r2SCAN-L gives Y3PdAg2 (P4/mmm) a volume per atom of 23.1 Å^3/atom.
SCAN gives SnSiSSe3 (P3m1) (remark: doubtful: it includes the strain energy of another functional's geometry) an E<sub>f</sub> of -0.34 eV/atom.
GGA-PBEsol predicts that In<sub>2</sub>ZrF<sub>6</sub> (C2/m) has a calculated minimum direct energy gap of 3.090 eV.
TPSS gives Ti4SnC2Se (P-6m2) (on the lattice of Zr4SnC2Se) an average DOS within approximately ±0.2 eV of the Fermi level of 0.565 states/eV per atom.
LDA gives AuGaTe<sub>2</sub> (P3m1) a calculated energy gap of 0.00 eV.
r²SCAN gives Ca2BiI (R-3m) a conduction-band effective mass of 0.41 m_0.
r²SCAN gives IrPdCuGa (F-43m) ((001) in-plane biaxial strain of -1%) a lowest zone-centre optic mode frequency (negative when imaginary) of 141.5 cm⁻¹.
HSE predicts that InAl<sub>3</sub>P<sub>3</sub>Bi (P3m1) has a volume per atom of 24.3 Å^3/atom.
TM gives Ca<sub>3</sub>ZnAl<sub>3</sub>Sn<sub>2</sub> (P-62m) an average DOS within approximately ±0.2 eV of the Fermi level of 0.362 states/eV per atom.
HISS predicts that Fr<sub>2</sub>CsRbPt<sub>2</sub>H<sub>4</sub> (Amm2) has a Hill-averaged shear modulus G<sub>H</sub> of 5.39 GPa, a Young's modulus (Voigt–Reuss–Hill average) of 14.36 GPa, an ω<sub>max</sub>(Γ) of the simulation cell of 1992 cm⁻¹, an alloy formation enthalpy from the Amm2 parent compounds Fr<sub>3</sub>CsPt<sub>2</sub>H<sub>4</sub> and CsRb<sub>3</sub>Pt<sub>2</sub>H<sub>4</sub> of 4.486 meV per atom, a Voigt-Reuss-Hill Poisson ratio ν<sub>VRH</sub> of 0.333 and a polycrystalline longitudinal sound velocity of 1.805 km s⁻¹.
PBEsol on HSE06 bands+SOC predicts that Ge<sub>2</sub>Si (P3m1) (remark: doubtful) has an electron mobility averaged over all directions at 300 K of 918.0 cm2/V·s, an electron mobility in the ab plane at 300 K of 932.7 cm2/V·s, an electron mobility μ<sub>e</sub> in the c direction at 300 K of 888.6 cm2/V·s, an electron mobility at 300 K averaged over directions in the strained plane of 932.7 cm2/V·s, an out-of-plane electron mobility at 300 K under in-plane strain of 888.6 cm2/V·s and a hole mobility at 300 K averaged over x, y and z of 1905 cm2/V·s.
HISS gives Sr<sub>4</sub>As<sub>2</sub>ClBr (P2/m) ((100) in-plane biaxial strain of +1%) a calculated minimum direct energy gap of 2.258 eV.
SG4 gives NiCu<sub>2</sub> (P-3m1) a volume per atom of 11.0 Å^3/atom.
BEEF-vdW gives PbSnSe<sub>2</sub> (P4/mmm) ((001) in-plane biaxial strain of +0.8%) a strain energy per atom of 1.305 meV per atom and an average in-plane stress (tensile positive) of 0.884 GPa.
r²SCAN predicts that RbBaSrO<sub>6</sub>Br (R3m) (at the lattice parameters of RbBaSrO<sub>6</sub>I) (remark: doubtful: two programs disagree under PBEsol) has a calculated energy gap of 1.47 eV.
BLYP+D3 predicts that monoclinic Ba<sub>2</sub>BiSbO<sub>6</sub> (uniaxially strained by +1% along [100]) has a volume per atom of 17.1 Å^3/atom. Experimentally, unstrained Ba2BiSbO6 (C2/m) has a volume of 15.54 Å³/atom (diffraction).
MACE-MPA-0 (machine-learned potential) gives VB<sub>2</sub> (vanadium diboride) (R-3m) (at the lattice parameters of CrB<sub>2</sub>) a lowest zone-centre optic mode frequency (negative when imaginary) of 282.8 cm⁻¹.
HSE predicts that TiRuSi (P-62m) has a calculated energy gap of 0.00 eV.
GGA-PBEsol predicts that YSn<sub>3</sub>Sb<sub>4</sub> (Pm-3m) has a bulk modulus K of 59 GPa.
r2SCAN+rVV10 predicts that Ge<sub>3</sub>Sc<sub>2</sub>Se<sub>2</sub>Te<sub>4</sub> (R3m) has a volume per atom of 26.8 Å^3/atom.
GGA-PBEsol predicts that MgAg2PbSe4 (I-42m) has a c<sub>33</sub> of 58.33 GPa, a c<sub>44</sub> of 17.48 GPa, a Voigt-Reuss-Hill Poisson ratio ν<sub>VRH</sub> of 0.397, a polycrystalline longitudinal sound velocity of 3.338 km s⁻¹, a S-wave velocity of the polycrystalline material of 1.382 km s⁻¹ and a Θ<sub>D</sub> (elastic) of 154.3 K.
GGA-PBEsol predicts that ScBr<sub>2</sub>I (Cmcm) has a lowest zone-centre optic mode frequency (negative when imaginary) of 23.99 cm⁻¹, a relative permittivity ε<sub>r</sub> (electronic contribution, averaged over directions) of 4.934 and a n<sub>∞</sub> (orientational average) of 2.221.
r²SCAN predicts that BeZn<sub>3</sub>S<sub>4</sub> (P-4m2) has a calculated minimum direct energy gap of 3.231 eV.
HSE predicts that MgHg<sub>2</sub>MnTe<sub>4</sub> (P-4m2) (remark: not the ground state) has an E<sub>f</sub> of -0.58 eV/atom.
M06-SX predicts that Ge<sub>4</sub>SSe<sub>2</sub>Te (P2/m) has a calculated minimum direct energy gap of 0.194 eV.
PET-OMat-S (machine-learned potential) predicts that HfTiV4 (F-43m) has an E<sub>f</sub> of 0.05 eV/atom.
rev-vdW-DF2 gives TiSnSe<sub>4</sub> (P-3m1) a c<sub>33</sub> of 33.32 GPa, a c<sub>44</sub> of 9.06 GPa and a Voigt-Reuss-Hill Poisson ratio ν<sub>VRH</sub> of 0.264.
GGA-PBEsol gives InVO<sub>2</sub> (R-3m) an average DOS within approximately ±0.2 eV of the Fermi level of 0.811 states/eV per atom, an average electron speed at the Fermi level of 2.060 10⁵ m/s, a spin polarization around the Fermi energy of 83.15 % and a largest atomic spin magnetic moment of 1.354 μ_B.
GGA-PBEsol predicts that Mg<sub>5</sub>Se<sub>3</sub>Te<sub>2</sub> (Imm2) has a calculated minimum direct energy gap of 1.789 eV.
HSE gives SrMg<sub>3</sub>SnN<sub>4</sub> (Cm) ((001) in-plane biaxial strain of +1.5%) a calculated minimum direct energy gap of 2.141 eV, a strain energy per atom of 3.039 meV per atom and an average in-plane stress (tensile positive) of 2.213 GPa.
HSE gives Cs4TeSe (P4/mmm) (remark: doubtful) a hole conductivity effective mass (directional harmonic mean) of 2.126 m_0.
rigid-ion Morse (force field) gives Zn2SiO4-III (Pnma) a volume per atom of 12.1 Å^3/atom. In experiments on Zn2SiO4 (R-3), the volume is 12.46 Å³/atom (diffraction).